Computed values

compound & space group & system & method & result & expt. \\
\hline
CaH₄O₂BrCl & Imm2 & - & HSE06 & computed smallest direct gap 6.210 eV & - \\
rock-salt tin telluride & - & +2% uniaxial strain along [110] & HISS+SOC & volume 32.1 Å³/atom & unstrained SnTe (Fm-3m): volume = 31.11 Å³/atom (diffraction) \\
AlBN2 & R3m & at 3 GPa & M06-SX & computed band gap 4.48 eV & - \\
GaRhRuZr & F4̄3m & +3.38% shear strain between [110] and [001] & PBEsol+DMFT & largest lasting moment of a d shell in the paramagnet 0.045 μB; largest instantaneous moment of a d shell 1.442 μB; mass enhancement of the quasiparticles 1.108 & - \\
Zn₂K₃RbAs₂H₂ & Pm & - & EV93 & mean electronic relative permittivity 5.123; long-wavelength refractive index (mean over directions) 2.264 & - \\
CuSc₃Mg₂ & P4/mmm & - & r²SCAN & energy of formation -0.12 eV/atom & - \\
Al₂Ir₅La & I4/mmm & - & PET-OMat-S (machine-learned potential) & bulk modulus 190 GPa & - \\
Ge₃Se₂Te & P2₁/m & - & optB86b-vdW & computed smallest direct gap 0.522 eV & - \\